## ThCr2Si2-type Pd2BaAs2
LAK results
length of lattice vector a: 4.614 Å
unit cell dimension c: 10.507 Å
measured: a = 4.489, c = 10.322 Å (ThCr2Si2-type tetragonal, single crystal, 300 K, powder X-ray diffraction)

## C15 LaRu2 (space group Fd-3m)
revPBE results
length of lattice vector a: 7.751 Å
measured: a = 7.702 Å (cubic Laves phase, MgCu2 type)

## PtHg2 (space group P4/mmm)
PBE results
length of lattice vector a: 4.831 Å
unit cell dimension c: 2.972 Å
measured: a = 4.68, c = 2.91 Å

## spodumene (AlLiSi2O6)
r2SCANh results
length of lattice vector a: 9.472 Å
cell length b: 8.365 Å
unit cell dimension c: 5.208 Å
unit cell parameter beta: 110.41 °
measured: a = 5.22, b = 8.395, c = 9.099 Å (monoclinic pyroxene (alpha-spodumene), single crystal, 294 K, I2/a setting, single-crystal X-ray diffraction, on the paper's own axes)

## aluminum triiodide (AlI3) (space group P21/c)
revTPSS results
remark: it relaxed far from the starting structure
length of lattice vector a: 10.945 Å
cell length b: 7.638 Å
unit cell dimension c: 13.565 Å
unit cell parameter beta: 108.99 °

## cubic barium fluoride
rVV10 results
length of lattice vector a: 6.211 Å
measured: a = 6.18 Å (CaF2 type (C1))

## InYBa2Se5 (space group Cmc21)
r²SCAN results
length of lattice vector a: 4.295 Å
cell length b: 19.052 Å
unit cell dimension c: 13.468 Å
measured: a = 4.252, b = 18.74, c = 13.271 Å (153 K, diffraction, on the paper's own axes)

## wurtzite-derived beryllium silicon nitride
MS2 results
length of lattice vector a: 4.961 Å
cell length b: 5.729 Å
unit cell dimension c: 4.667 Å
measured: a = 2.869, c = 4.668 Å (mean value; basic cell, superstructure ignored, on the paper's own axes)

## A15 triniobium aluminide (space group Pm-3n)
LAK results
length of lattice vector a: 5.254 Å
measured: a = 5.184 Å (Cr3Si type)

## PdZr (space group Cmcm)
r2SCAN+D4 results
length of lattice vector a: 3.359 Å
cell length b: 10.394 Å
unit cell dimension c: 4.335 Å

## La3S4 (space group I-43d)
MS2 results
length of lattice vector a: 8.698 Å
measured: a = 8.7 Å (diffraction)

## SnSr2S3F2 (space group Pnma)
r²SCAN results
length of lattice vector a: 5.966 Å
cell length b: 18.902 Å
unit cell dimension c: 5.971 Å
measured: a = 5.936, b = 18.842, c = 5.949 Å (diffraction, on the paper's own axes)

## double perovskite cesium sodium bismuth chloride
r2SCANh results
length of lattice vector a: 10.875 Å
measured: a = 10.843 Å (298 K, diffraction)

## clathrate-I Cu3Ba4Ge20
LAK results
length of lattice vector a: 10.890 Å
measured: a = 10.676 Å (diffraction)

## tin selenohypodiphosphate (Sn2P2Se6) (space group P21/c)
AM05 results
length of lattice vector a: 6.802 Å
cell length b: 7.741 Å
unit cell dimension c: 11.765 Å
unit cell parameter beta: 124.78 °
measured: a = 6.808, b = 7.682, c = 11.667 Å (single crystal, 293 K, single-crystal X-ray diffraction, on the paper's own axes)

## anti-CdI2-type tantalum hemicarbide
PBE0 results
length of lattice vector a: 3.108 Å
unit cell dimension c: 4.924 Å
measured: a = 3.1, c = 4.94 Å (CdI2 type (C6))